Simulation summary

Al3PAsSb (P3m1), [0001], [11-20] shear strain component = +0.75% / PBE0@PBE / calculated smallest direct gap 2.061 eV
cubic cesium calcium tribromide / DFT (LDA) / calculated smallest direct gap 4.327 eV
SnCdSe2, isolated sheet, ε = +3% along the shortest lattice translation, zero transverse strain / HSE06@PBE / calculated smallest direct gap 2.129 eV
GeSiS2Se2 (C2), [001] axis strained uniaxially by +1% / HSE06@PBE / calculated smallest direct gap 2.695 eV
alpha-lead difluoride / DFT-r2SCAN / calculated smallest direct gap 5.013 eV; vs lab value: PbF2 (Fm-3m): band gap 5.84 eV (298 K, reflectance)
MgZnS2 (P4/mmm) / DFT-HSE06 / calculated smallest direct gap 1.932 eV
hafnium dioxide (P42/nmc), under biaxial strain of +0.8% in the (001) plane / GW (G₀W₀@PBE) / calculated smallest direct gap 6.312 eV; vs lab value: unstrained HfO2 (monoclinic, P21/c): smallest direct gap 5.61 eV (powder, 300 K, diffuse reflectance)
BaHg2Si2Se7 (Pc) / DFT (LDA) / calculated smallest direct gap 0.954 eV